Calculated properties

* C15 Ir₂La: PBEsol length of lattice vector a 7.640 Å [expt.: a = 7.688 Å (C15 Cu2Mg type)]
* CaSn3Se2S2 (P4/mmm): PBE heat of formation -0.83 eV/atom
* rocksalt ClCs, (110) face, film 7.3 angstroms in thickness: LDA IP 5.58 eV [expt.: ClCs (Pm-3m): ionisation energy 7.71 eV (photoelectric threshold)]
* cubic Al₄As₃Sb (P4̄3m, cubic), neutral V_Sb, calculated in a cell of 32 atoms: PBE highest spin magnetic moment among all atomic sites 0.039 μB
* orthorhombic Si₄TaW (Cmmm, orthorhombic), (010) face, film 11.9 angstroms in thickness: PBEsol WF 4.33 eV
* Pt2GeSi (Pmma), (100) surface, 5.0 Å film: PET-OMAD-S (machine-learned potential) surface formation energy 0.72 J m⁻²
* orthorhombic O₈Sn₃Ti (C222, orthorhombic), neutral V_O (site 2 of 3), calculated in a cell of 36 atoms: PBE average outward displacement of the defect's nearest neighbors -0.144 Å, largest host-atom relaxation distance 0.815 Å
* Ruddlesden-Popper Ba₂O₄Sn: LDA calculated band gap Eg 3.02 eV
* BiSeI (Pnma), S substituting for I, 1 in 8: rev-vdW-DF2 net spin magnetic moment per cell 0.997 μB, highest spin magnetic moment among all atomic sites 0.320 μB
* tetragonal CuRu₂Ti (P4/mmm, tetragonal), (110) face, film 4.3 angstroms in thickness: r2SCAN (remark: doubtful: it includes the strain energy of another functional's geometry) surface formation energy 2.01 J m⁻²
* tetragonal MoNTi (I4̄m2, tetragonal), (100) face, film 8.5 angstroms in thickness: PBE WF 3.72 eV
* tetragonal AlNiRuTi (P4mm, tetragonal), (110) face, film 8.6 angstroms in thickness: r2SCAN density of electronic states g(E) within roughly 0.2 eV on either side of the Fermi level 0.448 states/eV per atom
* HgZn3S4 (P-4m2), neutral Zn vacancy (site 1 of 2), under +1.2% of biaxial strain in the (001) plane (on the ordered crystal's own axes), 32-atom cell, from the pure elements: SevenNet-l3i5+D3(BJ) (machine-learned potential) E_f 3.28 eV
* ClFY₂, two-dimensional structure: PBE (remark: doubtful: the cell and its end members may not have kept one structure) enthalpy of mixing from the two-dimensional end members YCl and YF of the same structure type -34.49 meV atom⁻¹
* TiO2 (P3221): SCAN calculated band gap Eg 3.98 eV [expt.: TiO2 (anatase, I41/amd): band gap 3.2 eV (bulk value)]
* triclinic Bi₂Sb₄Te₉ (P1̄, triclinic), Se_Te (site 3 of 5), substitution level 1/18: PBE+D3(BJ) length of lattice vector a 4.294 Å, b 10.34 Å, length of lattice vector c 11.37 Å, average bond length at the dopant site (3 nearest neighbors) 2.867 Å, relative change in volume per atom -0.883 %
* orthorhombic SnTe₄W (Imma, orthorhombic): r2SCAN+rVV10 density of electronic states g(E) within roughly 0.4 eV on either side of the Fermi level 0.488 states/eV per atom
* monoclinic N₄OSSi₄ (Cm, monoclinic), neutral V_N (site 2 of 2), calculated in a cell of 30 atoms: HSE06@PBE (remark: doubtful) calculated electronic gap between occupied and empty levels 1.001 eV, net spin magnetic moment per cell 0.999 μB
* RhCuAl4 (I422), (100) surface, 9.0 Å film: PBEsol surface formation energy 1.71 J m⁻²
* monoclinic C₆HfSi₅ (Pm, monoclinic), B_C (site 2 of 6), substitution level 1/12: r2SCAN substitution energy 2.02 eV
* InGaZnO4 (R3m), neutral In vacancy, 28-atom cell: PBEsol+D3(BJ) calculated width of the largest electronic gap close to EF 1.364 eV, calculated electronic gap between occupied and empty levels 0.000 eV [expt.: undoped InGaZnO4 (R-3m): band gap 3.27 eV (powder, optical gap)]
* Mg2AsI (P3m1), neutral Mg interstitial, 36-atom cell: PBEsol largest host-atom relaxation distance 0.286 Å
* Cs3RbCl2Br2 (I4/mmm): PBE highest Gamma-point phonon wavenumber of the calculated cell 88.89 cm^-1, mixing energy relative to Cs₂ClBr and Rb₂ClBr in the P4/mmm structure 3.068 meV atom⁻¹
* tetragonal AgCuI₂ (P4̄m2, tetragonal): r2SCAN (remark: doubtful: it includes the strain energy of another functional's geometry) mixing energy relative to CuI and AgI in the F4̄3m structure 9.296 meV atom⁻¹